Simulation summary

Task: estimate the DFT-HSE06 result for Zn3O(SO4)2 (Cmcm).
Answer: V/N 12.6 Å3/atom
Experiment gives Zn3O(SO4)2 (P21/m) a volume of 12.29 Å³/atom (diffraction).

Task: estimate the DFT-r2SCAN result for Ta₈Ti₇SrC₁₆ (P1̄, No. 2).
Answer: V/N 11.1 Å3/atom

Q: What does DFT-r2SCAN give for Ga₂Cu₂Te₃S (C2, No. 5)?
A: The V/N is 24.9 Å3/atom.

Task: estimate the DFT-r2SCAN result for cubic argentous oxide (Pn3̄m, No. 224).
Answer: V/N 17.9 Å3/atom
When Ag2O (Pn-3m) is measured, the volume is 17.98 Å³/atom (diffraction).

Q: What does HSEsol give for Sn₈Zn₇MgAs₁₆ (I4̄, No. 82)?
A: The V/N is 25.0 Å3/atom.

Q: What does DFT-r2SCAN give for Zr₅FeBa₂₄O₃₆ (P1, No. 1)?
A: The V/N is 18.3 Å3/atom.

Q: What does DFT-r2SCAN give for Ta₁₂LuGd₃O₃₆ (Cm, No. 8)?
A: The V/N is 12.5 Å3/atom.

Q: What does DFT-r2SCAN give for ZnMn₂N (P2₁/m, No. 11)?
A: The V/N is 11.8 Å3/atom.

Q: What does r²SCAN+rVV10 give for Ag₂GeSe₂S (Cmc2₁, No. 36)?
A: The V/N is 23.9 Å3/atom.

Q: What does r²SCAN+D4 give for AsTeSe₄ (C2/m, No. 12)?
A: The V/N is 25.2 Å3/atom.

Q: What does DFT-r2SCAN give for Cu₃Ni₂Ba (Cmcm, No. 63)?
A: The V/N is 16.4 Å3/atom.

Task: estimate the r²SCANh result for Rh₇Ag₈SbS₁₆ (Cm, No. 8).
Answer: V/N 19.8 Å3/atom

Q: What does r²SCAN+rVV10 give for SnHgF₆ (R3̄, No. 148)?
A: The V/N is 14.5 Å3/atom.

Task: estimate the r²SCAN+rVV10 result for Ni₂SrGe (P6₃/mmc, No. 194).
Answer: V/N 18.8 Å3/atom

Q: What does DFT-r2SCAN give for MoCrBa₂O₆ (Fm3̄m, No. 225)?
A: The V/N is 12.8 Å3/atom.

Q: What does DFT-HSE06 give for SnRb₄O₄ (P1̄, No. 2)?
A: The V/N is 22.9 Å3/atom.
In the lab, SnRb4O4 (P-1) shows a volume of 22.45 Å³/atom (293 K, diffraction).